DFT results

Within r²SCAN, triclinic Ca$_4$TiN$_4$ (P$\bar{1}$) is found to have a formation energy of -1.35 eV/atom.
Within r²SCAN, a neutral O-site vacancy (V$_{\mathrm{O}}$) in rhombohedral CaHgO$_2$ (R$\bar{3}$m) (O-rich limit) is found to have a formation energy of 2.62 eV.
orthorhombic SrNiAl$_2$(010) (Cmcm) was studied in RPBE, where its adsorption energy of H by RPBE equals -0.49 eV, its adsorption energy of S by RPBE equals -2.446 eV and its adsorption energy of H less that of S by RPBE equals 1.96 eV.
SnC6P2H18Cl4 (P21/c) was studied in r²SCAN, where its magnetic moment equals 0.00 μB/atom.
BaCoO2 (P3121) was studied in r2SCAN+rVV10, where its bulk modulus equals 94 GPa.
Within r2SCAN+rVV10, cubic metallic rhodium(110) (Fm$\bar{3}$m) is found to have a surface energy of 3.09 J/m2.
monoclinic Ca$_2$Sn$_3$O$_8$ (C2/m) was studied in a hybrid's calculation of manganese's light (HSE06 ΔSCF on r2SCAN+U's structure, scaled to measurement), where its energy of Mn²⁺'s emission equals 2.018 eV.
Within PBEsol, tetragonal CaPt$_2$Zn$_4$ (P4$_2$/mnm) is found to have a density of 9.86 g/cm³, an energy above competing phases of -1 meV/atom and a states at Fermi level of 0.30 per eV per atom.
Within the study of a defect (r2SCAN+rVV10, against HSE06's band edges, with one trapped carrier's self-interaction removed), K on Ba's site in Ba2CdTe3 (Pnma) is found to have a defect's formation energy in mid-gap, under the growth that favours it of -0.30 eV.
orthorhombic PuRhBi (Pnma) was studied in r2SCAN+rVV10, where its largest atomic moment equals 4.83 μB, its magnetisation equals 0.00 T, its size of the spin polarisation at Fermi level equals 0.00 % and its lead of parallel spins over the best other order equals -56 meV per magnetic atom.
Within r2SCANh, LiSr3Zr4(AsO4)8 (P1) is found to have a density of 4.00 g/cm³ and an energy above competing phases of 55 meV/atom.
Within r²SCAN, orthorhombic Hf$_3$BN$_2$(105) (Immm) is found to have a work function of 2.86 eV.